Crystal  Space group  Theory  Cell volume per atom [Å3/atom]  measured
monoclinic lithium metavanadate  C2/c, no. 15  DFT-PBEsol  11.5  -
cadmium selenogallate  Aem2, no. 39  DFT-PBE  27.1  CdGa2Se4 (I-4): volume 25.28 Å³/atom (diffraction)